{"compound": "Zr2N2O", "space_group": "P21/m", "system": "initial space group P21/m", "method": "HSE06+D3(BJ)-ATM", "calculated band gap [eV]": 2.08}
{"compound": "Ba2OsInO6", "space_group": "Fm-3m", "method": "DFT-PBEsol", "remark": "not the ground state", "Poisson's ratio (Hill average)": 0.282, "longitudinal speed of sound in a polycrystal [km/s]": 5.724, "transverse speed of sound in a polycrystal [km/s]": 3.154, "elastic Debye temperature [K]": 436.7}
{"compound": "SnSSe", "system": "freestanding sheet", "method": "DFT-PBE", "remark": "doubtful", "electron affinity [eV]": 5.19}
{"compound": "Sc2VC4", "space_group": "Ibam", "method": "DFT-PBE", "largest spin moment on one atom [μB]": 0.330}
{"compound": "YSc2AlN4", "space_group": "I-4m2", "method": "DFT-PBEsol", "mean electron mass [m_e]": 0.20}
{"compound": "TiSiC2", "space_group": "P3m1", "method": "SevenNet-0 (machine-learned potential)", "bulk modulus [GPa]": 189}
{"compound": "Li2VTaO6", "space_group": "R3", "method": "DFT-PBEsol", "remark": "doubtful: it includes the strain energy of another functional's geometry", "energy of formation [eV/atom]": -2.55}
{"compound": "Ba2SrPbHf4O12", "space_group": "I4/mmm", "system": "-0.8% [100] uniaxial strain", "method": "DFT-r2SCAN", "energy relative to the unstrained cell [meV/atom]": 0.717, "uniaxial stress, positive in tension [GPa]": -2.093}
{"compound": "magnesite (MgCO3)", "lab value": "highest zone-centre phonon = 1446 cm⁻¹ (single crystal, Raman)", "method": "MACE-MPA-0 (machine-learned potential)", "remark": "without LO-TO splitting", "top optical phonon [cm-1]": 1400}
{"compound": "Si5C3Ge2", "space_group": "R3m", "method": "PET-MAD-S 1.6 (machine-learned potential)", "lowest optical phonon at the zone centre (negative if imaginary) [cm⁻¹]": 74.49}
{"compound": "SnSiC2", "space_group": "R3m", "method": "PET-MAD-S 1.6+D3(BJ) (machine-learned potential)", "remark": "without LO-TO splitting", "top optical phonon [cm-1]": 827}
{"compound": "W2Mo2Te5SSe2", "space_group": "Cm", "system": "(100) in-plane biaxial strain of -1.2%", "method": "r2SCAN+rVV10", "longest distance from Te to its first shell of neighbours [Å]": 2.725, "strain normal to the (100) plane [%]": 0.611}